DFT results

Formula & Space group & System & Theory & Remark & Result & measured \\
\hline
Pb2CdSe2Te & P-3m1 & - & PBEsol & - & Debye temperature from elastic wave velocities 181.1 K & - \\
ZnCa2N2 (1 0 0) & I4/mmm & 5.3 Å thick film & LDA & - & work function Φ 3.56 eV & - \\
Ba2YFe3O8 & P4/mmm & - & HSE06 & not the ground state & maximum local spin moment 4.124 μ_B & ordered moment 3.49 μB (for Fe, 295 K, neutron powder diffraction) \\
stibnite (Sb2S3) & - & vanadium on the Sb site (3-fold site), x_V = 12.5% & LDA+U & - & total magnetization of the cell 2 μ_B; maximum local spin moment 1.964 μ_B & - \\
HfCoGe2 & P4/nmm & (101) surface, 10.4 Å film & r²SCAN & - & mean nearest-neighbour distance 2.480 Å; slab thickness between the outermost nuclei 9.899 Å; minimum atomic pair distance r_min 2.227 Å & - \\
Bi2Ca2TeSe3Br2 & Cm & - & r²SCAN & - & atomic volume 32.4 A^3/atom & - \\
PbCaBa (1 0 0) & P4/nmm & 10.5 Å thick film & PBEsol & - & CBM depth below vacuum 2.48 eV & - \\
Cd2Zn2SeTe3 & P3m1 & I substituting for Te (site 2 of 3), 1 in 12 & r²SCAN+D3(BJ)-ATM & - & ΔE_sub 0.73 eV & - \\